First-principles data

Within DFT (LDA), orthorhombic chromium molybdenum boride (CrMoB₂) (Amm2) is found to have a density of states within about 0.2 eV of the Fermi level of 0.607 states/eV per atom and a mean Fermi velocity of 3.984 10⁵ m/s.
rhombohedral silver manganese vanadium sulfide (Ag₃Mn₃VS₈) (R3̄m) ((0001)-plane biaxial strain: +1.5%) was studied in DFT-HSE06, where its largest spin moment on one atom equals 3.998 μB.
Within DFT (LDA), cubic Ag₃AsSe₄ (P4̄3m) is found to have an energy of formation of 0.0 eV per atom.
Within MACE-MPA-0 (machine-learned potential), WNi2 (Cmcm) (-1% biaxial strain in the (001) plane) is found to have an energy relative to the unstrained cell of 3.572 meV/atom and a mean in-plane stress, positive in tension of -4.614 GPa.
Experiment gives unstrained MoNiO4 (C2/m) an ordered moment of 1.45 μB (for Ni, 1.5 K, neutron powder diffraction). α-MoNiO₄ (C2/m) ((100)-plane biaxial strain: +1.6%) was studied in DFT-PBEsol, where its largest spin moment on one atom equals 1.522 μB, its energy relative to the unstrained cell equals 4.186 meV/atom and its mean in-plane stress, positive in tension equals 3.486 GPa.
Within r2SCAN50, monoclinic Rb₈SeSTe₂ (P2/m) is found to have a calculated smallest direct gap of 4.641 eV.
CsRb3Pd2H8 (P-4) (at 1 GPa) was studied in DFT-r2SCAN (remark: doubtful), where its hole mass (harmonic mean over directions) equals 8.954 m_e.
Within DFT-HSE06, trigonal In₂Pb₂S₃Po₂ (P3̄m1) ((0001)-plane biaxial strain: +0.8%) is found to have a calculated band gap of 0.3 eV.
rhombohedral ScGe₂BiTe₅ (R3m) was studied in r2SCAN+rVV10, where its energy of formation equals -0.5 eV per atom.
tetragonal Rh-Cu-Ag compound RhCu₄Ag₄ (I4/mmm) was studied in PBEsol+DMFT, where its largest lasting moment of a d shell in the paramagnet equals 0.111 μB, its largest instantaneous moment of a d shell equals 1.108 μB and its mass enhancement of the quasiparticles equals 1.099.
Ti3Mo4 (I4/mmm) (-0.8% biaxial strain in the (001) plane) was studied in DFT-r2SCAN, where its volume equals 16 Å³ per atom.
tetragonal SiS2 (I-42d) was studied in DD-PBE0, where its calculated smallest direct gap equals 4.847 eV.
monoclinic SeS (C2) was studied in rev-vdW-DF2, where its volume equals 27 Å³ per atom.
orthorhombic BaKI₂Br (Pmmm) (P = 1.5 GPa, initial space group P21/m) was studied in DFT-r2SCAN, where its density equals 4.273 g/cm³, its mean distance to the nearest neighbour equals 3.472 Å and its shortest distance from Ba to another atom equals 3.227 Å.
tetragonal Sc-Zr-Ni compound Sc₃ZrNi₂ (P4/mmm) was studied in DFT-PBEsol, where its bulk modulus equals 96 GPa.
Within DFT-PBEsol, FeCoB2 (Pmc21) is found to have a net moment of 0.3 μB per atom.